[DFT (PBE)] KNbSe2 in P6_3/mmc, -2% biaxial strain parallel to (0001): out-of-plane strain ε_⊥ for the (0001) orientation = 0.949 %
[PBE+D3(BJ)] Nb2PAsS6 in Cm: mean bond length between the Nb site and its 6 nearest neighbours = 2.528 Å
[PBE+D3(BJ)] B8 baria, -1% biaxial strain parallel to (0001): calculated energy gap = 2.44 eV [experiment: unstrained BaO (phase not stated): band gap 3.8 eV (123 to 303 K)]
[PET-OMAD-S (machine-learned potential)] MgCdZnTe3 in P3m1: frequency of the lowest Γ-point optical mode (negative values denote imaginary frequencies) = 31.80 cm-1
[DFT (PBEsol)] V2GaN in P63/mmc, +2% uniaxial strain along [0001], other dimensions held: density of states N(E) averaged over approximately E_F ± 0.2 eV = 0.806 states/eV per atom, strain-induced change in total energy = 4.562 meV atom⁻¹, tension-positive uniaxial stress = 6.019 GPa
[DFT (PBEsol)] W2HfSnSe8 in C2/m: density of states N(E) averaged over approximately E_F ± 0.4 eV = 0.450 states/eV per atom
[r2SCAN+D3(BJ)] NbTaO4 in Cmmm (remark: doubtful: it includes the strain energy of another functional's geometry): ΔE_f = -2.78 eV per atom
[HSE06@PBE] CaZnSeTe in R3m: calculated smallest direct gap = 2.072 eV
[DFT (PBEsol)] BaPbSn2O6 in Amm2, +1% biaxial strain parallel to (001): lattice parameter a = 8.281 Å, lattice constant b = 5.856 Å, c = 5.796 Å, D_calc = 8.010 g cm⁻³, avg. NN distance r_NN = 2.166 Å, minimum first-shell coordination distance d_min of O = 2.043 Å
[rSCAN] B2 CoFe in Pm-3m: magnetization M = 2.41 μ_B/atom [experiment: net moment 2.42 μB/atom (at room temperature, by vibrating sample magnetometry, on an annealed powder)]
[DFT (PBEsol)] VTa2NbO8 in Cmm2, +2% biaxial strain parallel to (001): mean atomic volume = 11.6 Å^3/atom
[DFT (PBEsol)] Pb4SSe3 in I4/mmm, +0.75% uniaxial strain along [001]: mean atomic volume = 27.9 Å^3/atom
[DFT (LDA)] Al2GaP2As in P3m1: CBM effective mass = 0.35 m₀
[DFT (PBEsol)] GaAl2B2N5 in Cm, -2% uniaxial strain along [001]: longest N bond length in the first coordination shell = 1.902 Å, mean transverse normal strain = 0.634 %
[DFT (PBE)] ScTaO4 (scandium orthotantalate) in Pnc2, under uniaxial strain of +0.8% in the [001] direction: mean atomic volume = 11.9 Å^3/atom
[DFT (PBE)] Ru3CoAl6 in P3m1, -0.5% uniaxial strain along [1-100]: density of states N(E) averaged over approximately E_F ± 0.2 eV = 0.504 states/eV per atom
[DFT (PBEsol)] cubic trisilicon tetranitride, +1.5% biaxial strain parallel to (001) (remark: doubtful): hole eff. mass (directional harmonic avg.) = 0.789 m₀
[PET-OMat-S (machine-learned potential)] Ca2MnCuO6 in P4/mmm: elastic modulus C44 = 57.85 GPa
[EAM (force field)] Fe7Ni in C2/m, -1% biaxial strain in the (001) plane: mean atomic volume = 11.3 Å^3/atom
[DFT (PBE)] Ga2PAs in P3m1, at 1.5 gigapascals (remark: without LO-TO splitting): highest optical phonon frequency at Γ = 353 cm-1
[MACE-MPA-0 (machine-learned potential)] SrFe2ZrO6 in P4/mmm, at 8 gigapascals: mean atomic volume = 11.1 Å^3/atom
[DFT (r2SCAN)] MnZn in Pm-3m (remark: not the ground state): density of states N(E) averaged over approximately E_F ± 0.2 eV = 0.493 states/eV per atom, average electron speed at the Fermi level = 6.313 10⁵ m/s, spin polarization near the Fermi level = -41.19 %, highest spin magnetic moment among all atomic sites = 3.801 μB [experiment: Mn0.50Zn0.50 (alloy, β1, CsCl type, Pm-3m): ordered moment 3.4 μB (for Mn, canted, total Mn moment, neutron diffraction)]
[DFT (PBEsol)] 3C-germanium carbide (remark: without LO-TO splitting): highest optical phonon frequency at Γ = 660 cm-1
[DFT (PBE)] Lu3ZrSe4 in Pm-3m, at the lattice parameters of Lu3ZrS4 (remark: doubtful): density of states N(E) averaged over approximately E_F ± 0.2 eV = 0.543 states/eV per atom